Crystal	Space group	Method	Remark	Result	measured
CdCl2	R-3m	HSE06@PBE	-	calculated band gap 4.77 eV	band gap 6.4 eV (single crystal, near-normal-incidence reflectance)
NbWGe2Si2	Amm2	PBEsol	doubtful: it includes the strain energy of another functional's geometry	formation energy -0.34 eV atom⁻¹	-